barium orthothiosilicate (P21/m, monoclinic) | DD-PBE0 | calculated widest gap in the density of states around EF 4.696 eV | calculated HOMO-LUMO gap 4.696 eV
Cu5 In1(10-10) slab (P-62m, hexagonal), t_film = 7.9 Å | LDA | work function Φ 4.67 eV
Mo1 Ru2 Si1(110) slab (P4/mmm, tetragonal), t_film = 8.1 Å | PBEsol | surface formation energy 2.71 J/m²
Ge3 La2 Sn1 Zn4 (P-4m2, tetragonal), neutral Sn antisite on the Ge site (SnGe) (4-fold site), periodic cell with 30 atoms | PBEsol | density of states within about 0.4 eV of the Fermi energy 0.430 states/eV per atom
Pb3S2I2 (C2/m), (110) surface, 12.3 Å film | HSE06 | calculated Eg (direct) 2.498 eV
Mo2 Pt1 Ti3 (P4/mmm, tetragonal) | HISS | calculated E_gap 0.00 eV
Ni1 Zn3 Zr1 (P21/m, monoclinic) | r2SCAN | shortest interatomic distance 2.418 angstrom
ScGeTe3, I substituting for Te (next to 3 Ge and 3 Sc) in a sheet, 1 in 12 | N12 (remark: doubtful: it includes the strain energy of another functional's geometry) | substitutional energy -0.47 eV
Au3 Sb2(010) slab (Ibam, orthorhombic), t_film = 11.3 Å | r2SCAN | surface formation energy 0.42 J/m²
LiRuO3 (R3c) | PBEsol+DMFT | calculated E_gap 0.00 eV
B2 S4 Sr1 (Cc, monoclinic), substitutional N on the S site (NS) (site 2 of 4), 1 of 24 replaced | HSE06 | lattice constant a 6.495 angstrom | b-axis length 15.53 angstrom | lattice parameter c 5.870 angstrom | mean dopant–neighbour distance over the 2 closest atoms 1.479 angstrom | change in cell volume per atom -0.755 %
lead diiodide (P3m1, trigonal), two-dimensional (2D) nanosheet, 3 ML | HSE12 | calculated Eg (direct) 3.322 eV; vs expt.: PbI2 (R-3m): band gap 2.98 eV (film, 1 layer, scanning tunnelling spectroscopy)
C4 Mo1 Si2 Ta1(11-20) slab (P3m1, trigonal), t_film = 7.8 Å | HSE06 | calculated E_gap 0.00 eV
C6 Mo1 Si2 Ta3 (P3m1, trigonal), neutral Ta vacancy (VTa) (site 1 of 3), periodic cell with 48 atoms | MGGAC | density of states within about 0.4 eV of the Fermi energy 0.379 states/eV per atom
MgZnHfO4 (Imma), P substituting for O (next to 2 Hf, 1 Mg and 1 Zn), 1 in 16 | PBEsol | total spin moment per cell 1 μ_B | largest local magnetic moment (spin contribution) 0.363 μ_B
Co3 Rh3 W2 (P-6m2, hexagonal), neutral H interstitial defect (H_{i}), periodic cell with 24 atoms | r2SCAN | density of states within about 0.4 eV of the Fermi energy 0.564 states/eV per atom | DOS spin polarization near EF -0.92 % | total spin moment per cell 10 μ_B | largest local magnetic moment (spin contribution) 1.351 μ_B
Co1 Mn2 O6 (C2/m, monoclinic), two-dimensional (2D) nanosheet, 1L | r2SCAN (remark: not the ground state) | magnetization M 0.78 μB/atom
Al4 Nb1 Ru5 (P4/mmm, tetragonal) | PBEsol (remark: without LO-TO splitting) | highest optical phonon frequency at Γ 356 1/cm
Sb2Se3S (Cm) | r2SCAN+D3(BJ) | volume per atom 26.6 Å³ per atom
Au8Cu (I4/mmm) | EAM (force field) | Hill shear modulus 16.71 GPa | isotropic Young's modulus in the Voigt–Reuss–Hill (VRH) scheme 48.61 GPa | elastic constant C11 218.3 GPa | elastic constant C12 140.3 GPa | elastic constant C13 170.8 GPa | elastic constant C33 195.9 GPa
Se6 Sn2 Zr1 (P-3m1, trigonal), substitutional Sb on the Se site (SbSe) (site 3 of 3), 1 of 24 replaced | r2SCAN+D3(BJ) (remark: doubtful: the moment doesn't fit the electron count, so bands are partly filled on this k-mesh) | calculated HOMO-LUMO gap 0.000 eV
Pd3Se2 (Cmcm), S substituting for Se (8-fold site), 1 in 12 | rev-vdW-DF2 | substitutional energy 0.02 eV
Hg1 Pd1(110) slab (P213, cubic), t_film = 11.0 Å | HSE12 | calculated E_gap 0.00 eV
Au2 Cu13(010) slab (P-1, triclinic), t_film = 10.8 Å | AM05 | density of states within about 0.2 eV of the Fermi energy 0.281 states/eV per atom